Computed values

formula  space group  system  experiment  theory  remark  result
monoclinic Cd5ZnSeS3Te2  Cm  (010) plane strained biaxially by -3%, remaining dimensions unchanged  -  r²SCAN  -  lowest zone-center optical phonon frequency (negative if imaginary) 26.44 cm^-1
tetragonal Au2CuSbSe4  I-42m  -  -  PET-MAD-S 1.6 (machine-learned potential)  -  arithmetic mean of the Voigt and Reuss shear moduli 8.88 GPa; Young's modulus (Voigt–Reuss–Hill average) 25.43 GPa; stiffness matrix element C11 68.79 GPa; stiffness matrix element C12 55.15 GPa; stiffness matrix element C13 59.38 GPa; stiffness matrix element C33 74.53 GPa
tetragonal ZrS  P4/nmm  (001) plane strained biaxially by +2%, remaining dimensions unchanged  -  PET-MAD-S 1.6 (machine-learned potential)  doubtful: it relaxed to a cell whose proportions differ from the given one's by over 8%  total energy per atom referenced to zero strain 14.94 meV per atom; direction-averaged in-plane stress σip (positive for tension) 6.046 GPa
tetragonal Zn3SnS4  I-42m  -  -  GGA-PBEsol  -  lowest zone-center optical phonon frequency (negative if imaginary) 49.64 cm^-1; average ε∞ 7.478; n∞ (orientational average) 2.735
orthorhombic HfSeH2  Pmn21  +2% uniaxial deformation along [100], cell otherwise fixed  -  PET-OMAD-S (machine-learned potential)  without LO-TO splitting  ω_max(Γ) 1351 cm^-1
rock-salt AgCl  -  uniaxial strain ∥ [111]: +1.6%  -  GGA-PBEsol  -  total energy per atom referenced to zero strain 0.225 meV per atom; uniaxial normal stress (compression negative) 0.226 GPa
orthorhombic Ba2Sr3Pd  Immm  biaxial ε∥ = -0.8%, (001) plane  -  r²SCAN  without LO-TO splitting  ω_max(Γ) 141 cm^-1
La2YLuPSbBi2  Pm  -  -  BEEF-vdW  -  cell volume per atom 31.6 Å^3/atom
trigonal ZnO  P3m1  biaxial ε∥ = -2.4%, (0001) plane  unstrained ZnO (P63mc): density 5.6 g/cm³ (pigment)  HSE  -  unit cell dimension a 3.160 Å; c lattice constant 13.41 Å; crystallographic density Dx 5.825 g/cm3; average nearest-neighbor distance 1.960 Å; minimum first-shell coordination distance d_min of Zn 1.959 Å; longest Zn bond length in the first coordination shell 1.968 Å
cubic Ru4NiPt3P4  P-43m  -  -  GGA-PBEsol  -  arithmetic mean of the Voigt and Reuss shear moduli 100.2 GPa; Young's modulus (Voigt–Reuss–Hill average) 265.9 GPa; stiffness matrix element C11 517.5 GPa; stiffness matrix element C12 125.4 GPa; stiffness matrix element C44 61.69 GPa; Poisson's ratio (Voigt–Reuss–Hill average) 0.327
SmRh3C  Pm-3m  -  -  WC  -  electronic DOS in a window of about ±0.4 eV centered on the Fermi energy 1.641 states/eV per atom; electron spin polarization in an energy window around EF 78.44 %; largest on-site spin moment 5.299 μB
layered LiNbO2  -  biaxial ε∥ = +1%, (10-10) plane  -  r²SCAN  -  total energy per atom referenced to zero strain 2.129 meV per atom; direction-averaged in-plane stress σip (positive for tension) 3.508 GPa
trigonal Sc3In2AlN6  P-3m1  -  -  GGA-PBEsol  -  bulk elastic modulus 207 GPa
tetragonal HfZr4Ag  P4/mmm  -  -  PET-OMAD-S (machine-learned potential)  without LO-TO splitting  ω_max(Γ) 175 cm^-1
rhombohedral Y3C2  R-3m  -  -  HSE06+D3(BJ)  without LO-TO splitting  ω_max(Γ) 572 cm^-1
monoclinic Ba2Sn3O8  C2/m  biaxial ε∥ = -0.75%, (001) plane  -  rigid-ion Morse (force field)  without LO-TO splitting  ω_max(Γ) 743 cm^-1
rhombohedral CdAl4P4Te  R3m  -  -  DFT-LDA  doubtful: the gap is so narrow that the bands may be crossed or inverted  calculated smallest direct gap 0.695 eV
tetragonal Ta3Tl  P4/mmm  -  -  r²SCAN  without LO-TO splitting  ω_max(Γ) 183 cm^-1
tetragonal BaMgAlSn2  I-4m2  -  -  GGA-PBEsol  -  lowest zone-center optical phonon frequency (negative if imaginary) 47.06 cm^-1
β-V2O5  P21/m  uniaxial strain ∥ [100]: +1.2%  -  rVV10  -  total energy per atom referenced to zero strain 0.732 meV per atom; uniaxial normal stress (compression negative) 1.620 GPa
orthorhombic MgTiZnGa  Pmmm  -  -  r²SCAN  -  E_form -0.29 eV per atom
monoclinic Sr4BeCdP2As2  Pm  -  -  MACE-MPA-0 (machine-learned potential)  -  arithmetic mean of the Voigt and Reuss shear moduli 17.17 GPa; Young's modulus (Voigt–Reuss–Hill average) 43.98 GPa; Poisson's ratio (Voigt–Reuss–Hill average) 0.280; isotropic aggregate VP 3.762 km/s; vt (polycrystal) 2.078 km/s; ΘD (elastic) 225.6 K
trigonal Lu2O2Se  P-3m1  -  -  HISS+SOC  -  calculated smallest direct gap 3.383 eV
orthorhombic SiS2  Ibam  +3% uniaxial deformation along [100], cell otherwise fixed  unstrained SiS2 (bulk chain structure of edge-sharing tetrahedra, Ibam): highest zone-centre phonon 630 cm⁻¹ (Raman)  DFT-LDA  doubtful: it relaxed to a cell whose proportions differ from the given one's by over 8%; without LO-TO splitting  ω_max(Γ) 622 cm^-1